First-principles data

MS2 run on PtNiAl4 (I422, no. 97), Ag-for-Ni substitution (Ag_Ni), 25% Ag finished: electronic density of states near the Fermi level (within about 0.4 eV) = 0.409 states/eV per atom
DFT (PBE) run on alpha-quartz silica (0001) (P3_121, no. 152), 11.0 Å film finished: conduction band minimum below the vacuum level = 4.72 eV [observed: SiO2 (amorphous): electron affinity = 0.9 eV (298 K)]
WC run on Cs2FI (100) (P4/mbm, no. 127), 17.4 Å film finished: ionization potential = 3.29 eV
DFT (r2SCAN) run on RbBSe3 (P2_1/c, no. 14) finished: cell length a = 7.358 Å, cell length b = 12.50 Å, unit-cell edge length c = 6.224 Å, density ρ = 3.994 g/cm³, mean nearest-neighbour (NN) spacing = 2.354 Å, β (conventional cell) = 104.6 ° [observed: a = 7.279, b = 12.385, c = 6.169 Å (X-ray diffraction, on the paper's own axes)]
DFT (r2SCAN) run on In3P2As (11-20) (P3m1, no. 156), 4.3 Å film finished: calculated smallest valence-to-conduction band gap at the same k-point = 2.105 eV
DFT (LDA) run on ordered InP0.75Sb0.25 (P-43m, no. 215) finished: Vickers hardness (empirical model) = 4.333 GPa, isotropic aggregate VP = 4.405 km s⁻¹, transverse elastic wave velocity in the polycrystal = 2.352 km s⁻¹, Debye temperature (elastic) = 260.8 K
PET-MAD-S 1.6 (machine-learned potential) run on ordered HfTe1.5S1.5, neutral Hf vacancy (V_Hf) (site 1 of 2) in a sheet, 32-atom cell, from the pure elements finished: formation energy E_f = 4.85 eV
hybrid DFT (HSE06) run on CuGaSTe (11-20) (R3m, no. 160), 4.0 Å film finished: ionization potential = 5.94 eV
DFT (PBEsol) run on C54 TiSi2 (Fddd), Sc substituting for Ti, 1 in 12 finished: cell length a = 4.784 Å, cell length b = 8.216 Å, unit-cell edge length c = 8.556 Å, average distance from the dopant site to its 10 nearest neighbors = 2.711 Å, change in average atomic volume = 1.228 %
r2SCAN+D3(BJ) run on SiC (silicon carbide) (C2/m, no. 12), (100)-oriented surface, 10.0 Å film finished: E_surf = 1.57 J/m² [observed: SiC (hexagonal, P63mc): mean surface energy = 3 J/m²]
DFT (PBEsol) run on Pt2Mo-type VNi2 (001), 7.5 Å film finished: mean nearest-neighbour (NN) spacing = 2.464 Å, geometric slab thickness excluding atomic radii = 6.165 Å, smallest interatomic separation = 2.454 Å
PBE+D3 run on ordered Sb2Se0.5Te2.5 (P-1, no. 2), neutral Te vacancy (V_Te) (site 3 of 3), 30-atom cell, from the pure elements (remark: doubtful: it includes the strain energy of another functional's geometry) finished: formation energy E_f = 1.56 eV
DFT (PBEsol) run on 2H-silver gallium oxide finished: cell length a = 2.988 Å, unit-cell edge length c = 12.34 Å
MACE-MPA-0 (machine-learned potential) run on P (phosphorus), substitutional Si (Si_P) in a sheet, 1 in 32 finished: ΔE_sub = 0.46 eV
DFT (PBE) run on PbCdSSe (11-20) (R3m, no. 160), 4.0 Å film finished: calculated electronic band gap = 1.76 eV
DFT (PBEsol) run on Sc2InN3 (001) (Immm, no. 71), 9.6 Å film finished: conduction band minimum below the vacuum level = 3.10 eV